[PW91] spinel LiZnNbO4: theoretical band gap = 3.0 eV
[r2SCAN] Pb3HgSe4 (R-3m): formation energy = -0.5 eV per atom
[PW91] Mo3Pt (Pm-3m, cubic): bulk modulus = 260 GPa
[PBE+D3(BJ)] InTe (P6_3/mmc, hexagonal) (remark: without LO-TO splitting): highest zone-center phonon frequency = 202 cm⁻¹
[PBE] ReMoWSe9 (P3m1, trigonal): formation energy = 0.2 eV per atom
[HSE06] SnSSe (C2), C2 order (remark: doubtful: it includes the strain energy of another functional's geometry): energy relative to the I212121 order = 0.645 meV/atom
[r2SCAN] NiSb (Fm-3m, cubic): density of states within about 0.2 eV of the Fermi level = 0.603 states/eV per atom, mean Fermi velocity = 9.332 10⁵ m/s
[GFN1-xTB (tight binding)] Mo2SSe3 (P-6m2, hexagonal) (remark: doubtful: it relaxed to a cell whose proportions differ from the given one's by over 8%): hole mass (harmonic mean over directions) = 1.500 m_e
[PBE] rutile MoO2 (P42/mnm) (remark: doubtful): density of states within about 0.2 eV of the Fermi level = 0.361 states/eV per atom
[r2SCAN] Ni2Cu3 (C2/m), -1% uniaxial strain along [100]: energy relative to the unstrained cell = 0.900 meV/atom, uniaxial stress, positive in tension = -2.648 GPa
[PBEsol] InGa5N6 (Cm, monoclinic), +2% uniaxial strain parallel to [100]: mean electron effective mass = 0.13 electron masses
[r2SCAN] Pb8S3Se5 (Pmm2, orthorhombic): density = 7.842 g/cm³, mean distance to the nearest neighbour = 3.023 Å, lattice constant a = 4.310 Å, lattice constant b = 12.24 Å, lattice constant c = 8.624 Å
[LDA+U] Li2FeO3 (C2/m), +2% biaxial strain in the (001) plane: theoretical band gap = 0.0 eV
[rev-vdW-DF2] AuO2 (Fmmm, orthorhombic), under biaxial strain of +3% in the (001) plane: density of states within about 0.2 eV of the Fermi level = 0.868 states/eV per atom, mean Fermi velocity = 2.335 10⁵ m/s, energy relative to the unstrained cell = 14.58 meV/atom, mean in-plane stress, positive in tension = 4.755 GPa
[GLLB-SC] Sn2Si3Ge5 (C2) (remark: doubtful): mean electron effective mass = 0.27 electron masses
[r2SCAN] La2SSe2 (P-6m2, hexagonal): theoretical smallest direct gap = 1.857 eV
[GW (G0W0 from PBE)] GaAlO3 (R32, rhombohedral): theoretical band gap = 6.3 eV [lab value: GaAlO3 (alloy, R-3c): band gap = 6.45 eV (film, XPS energy-loss onset)]
[MACE-MPA-0 (machine-learned potential)] Ag2S (Cmcm, orthorhombic), under biaxial strain of -2.4% in the (100) plane (remark: doubtful: it relaxed to a cell whose proportions differ from the given one's by over 8%): volume = 22 Å³ per atom [lab value: unstrained Ag2S (P21/c): volume = 17.97 Å³/atom (diffraction)]
[HSE06] Sc2SeTe2, 2D form: theoretical smallest direct gap = 1.867 eV
[LDA] InGaS2 (P4/mmm, tetragonal): bulk modulus = 77 GPa
[PBEsol] A-Gd2O3, under biaxial strain of -0.5% in the (0001) plane: largest spin moment on one atom = 6.777 μB, energy relative to the unstrained cell = 0.695 meV/atom, mean in-plane stress, positive in tension = -1.397 GPa
[GW (G0W0 from PBE)] InGaN2 (P3m1, trigonal): theoretical band gap = 1.1 eV [lab value: In0.5Ga0.5N (alloy, wurtzite, P63mc): band gap = 1.75 eV (film, 295 K, optical absorption)]
[r2SCAN] Pb2Ge2SeTe3 (Pmmm): formation energy = -0.2 eV per atom
[LDA] GeSi5N8 (I-4, tetragonal) (remark: doubtful): mean electron effective mass = 0.61 electron masses
[PET-OMat-S (machine-learned potential)] FePtPdNi (P2/m, monoclinic): formation energy = -0.1 eV per atom
[PBE] monoclinic Cr3Te4: net magnetic moment = 1.4 μB per atom [lab value: saturation moment per atom = 0.986 μB (monoclinic)]
[EAM (force field)] Ni3Fe (I4/mmm, tetragonal), +0.75% uniaxial strain parallel to [110]: energy relative to the unstrained cell = 0.783 meV/atom, uniaxial stress, positive in tension = 3.085 GPa
[PW91] MgZnO2 (Cm, monoclinic), +3% uniaxial strain parallel to [001] (remark: doubtful: it includes the strain energy of another functional's geometry): energy relative to the unstrained cell = 3.874 meV/atom
[rigid-ion Morse (force field)] GeSiO4 (P6_3, hexagonal), -1.5% biaxial strain in (0001), no Poisson relaxation (remark: doubtful): energy relative to the unstrained cell = 4.787 meV/atom, mean in-plane stress, positive in tension = -1.795 GPa
[PBE] BaPbZr2O6 (Amm2, orthorhombic), under biaxial strain of +1.5% in the (001) plane: theoretical smallest direct gap = 3.746 eV
[PBE0@PBE] HfSnO4 (Cmmm, orthorhombic), +2.4% biaxial strain in (001), no Poisson relaxation: theoretical smallest direct gap = 4.543 eV
[Stillinger-Weber (force field)] Hg2Zn2S3Se (P3m1, trigonal): bulk modulus = 77 GPa